Simulation summary

## BaGa2 (P4/nmm, tetragonal)
r2SCAN meta-GGA results
volume: 28 Å³ per atom

## InGaO3 (R-3, rhombohedral)
DFT (PBEsol) results
volume: 11 Å³ per atom
lab value: InGaO3 (P63/mmc): volume = 11.42 Å³/atom (diffraction)

## In2Fe2CSe (P4mm), -1.6% biaxial strain in the (001) plane
PET-OMat-S (machine-learned potential) results
volume: 18 Å³ per atom

## orthorhombic PtSi, (001)-plane biaxial strain: -2.4%
r2SCAN meta-GGA results
volume: 15 Å³ per atom
lab value: unstrained PtSi (Pnma): volume = 14.79 Å³/atom (diffraction)

## simple cubic Bi
PET-OMAD-S (machine-learned potential) results
volume: 33 Å³ per atom
lab value: Bi (R-3m): volume = 35.38 Å³/atom (diffraction)

## ordered In0.75Al0.25As (Cm, monoclinic)
PET-OMat-S (machine-learned potential) results
volume: 28 Å³ per atom

## ordered Ge0.375Si0.625 (R3m, rhombohedral)
GFN1-xTB (tight binding) results
volume: 23 Å³ per atom

## B2 CoTi (Pm-3m)
r2SCAN+rVV10 results
volume: 13 Å³ per atom

## ZrWN2 (P-6m2, hexagonal), uniaxial strain ε = +3% along [0001]
DFT (PBE) results
volume: 11 Å³ per atom

## Ru5Cu2Al7 (P4/mmm, tetragonal), (001)-plane biaxial strain: +2.4%
PET-OMat-S (machine-learned potential) results
volume: 14 Å³ per atom

## YNi2Si2 (I4/mmm, tetragonal)
PET-MAD-S 1.6 (machine-learned potential) results
volume: 15 Å³ per atom
lab value: volume = 14.97 Å³/atom (diffraction)

## Cd3Ga2Ge3C2 (P-6m2, hexagonal), at 3 GPa
PET-OMat-S (machine-learned potential) results
volume: 19 Å³ per atom

## SnWSe5 (I4mm, tetragonal)
DFT (PBEsol) results
volume: 45 Å³ per atom

## Pb2Ge5Si5 (Pm)
MACE-MPA-0 (machine-learned potential) results
volume: 25 Å³ per atom

## Si8C7Ge (Pm), +0.75% uniaxial strain along [001]
PET-OMat-S (machine-learned potential) results
volume: 12 Å³ per atom

## WNbO4 (P-421m, tetragonal)
PET-OMat-S (machine-learned potential) results
remark: doubtful: it relaxed to a cell whose proportions differ from the given one's by over 8%
volume: 13 Å³ per atom

## ordered MoS1.5Se0.5 (Imm2, orthorhombic), (001)-plane biaxial strain: +3%
PET-OMat-S+D3(BJ) (machine-learned potential) results
volume: 19 Å³ per atom

## Si3Ge5 (Cm)
PET-MAD-S 1.6 (machine-learned potential) results
volume: 22 Å³ per atom

## delafossite CuAlO2 (R-3m)
DFT (PBEsol) results
volume: 10 Å³ per atom
lab value: volume = 10.04 Å³/atom (diffraction)

## AsGa2AlN4 (P-4m2, tetragonal), at 12 GPa
r2SCAN+D4 results
volume: 11 Å³ per atom

## Na6PBi (P-6m2), +0.75% biaxial strain in the (0001) plane
r2SCAN meta-GGA results
volume: 27 Å³ per atom

## ordered Sn0.75Ge0.25 (P-4m2, tetragonal), (001)-plane biaxial strain: -2.4%
r2SCAN meta-GGA results
volume: 31 Å³ per atom

## ordered PbS0.5Se0.5 (P4/mmm, tetragonal), (001)-plane biaxial strain: -2.4%
DFT (PBEsol) results
volume: 26 Å³ per atom

## ordered InTe0.6S0.4 (I4/mmm, tetragonal), uniaxial strain ε = -3% along [100]
DFT (PBEsol) results
volume: 26 Å³ per atom

## Hf2ZrS6 (C2/m, monoclinic), (001)-plane biaxial strain: +1%
PBE+D3(BJ) results
volume: 22 Å³ per atom

## Cd3SeTe2 (P-3m1, trigonal)
PET-MAD-S 1.6 (machine-learned potential) results
volume: 26 Å³ per atom

## ordered MoS0.5Se1.5 (Imm2, orthorhombic)
r2SCAN+D3(BJ) results
volume: 20 Å³ per atom

## NaAgIn2S4 (C2/m, monoclinic)
PET-MAD-S 1.6+D3(BJ) (machine-learned potential) results
volume: 20 Å³ per atom

## TaNbO5 (Pmn21, orthorhombic), uniaxial strain ε = -0.5% along [010]
DFT-LDA results
volume: 14 Å³ per atom

## LiCuInS3 (Imm2, orthorhombic)
PET-OMAD-S (machine-learned potential) results
volume: 18 Å³ per atom

## LiAg3Ir2O6 (C2/m, monoclinic), uniaxial strain ε = -1% along [010]
MACE-MPA-0 (machine-learned potential) results
volume: 13 Å³ per atom
lab value: unstrained LiAg3Ir2O6 (C2/m): volume = 12.60 Å³/atom (298 K, diffraction)

## ErNdFe12P7 (P-6, hexagonal)
DFT (PBE) results
volume: 12 Å³ per atom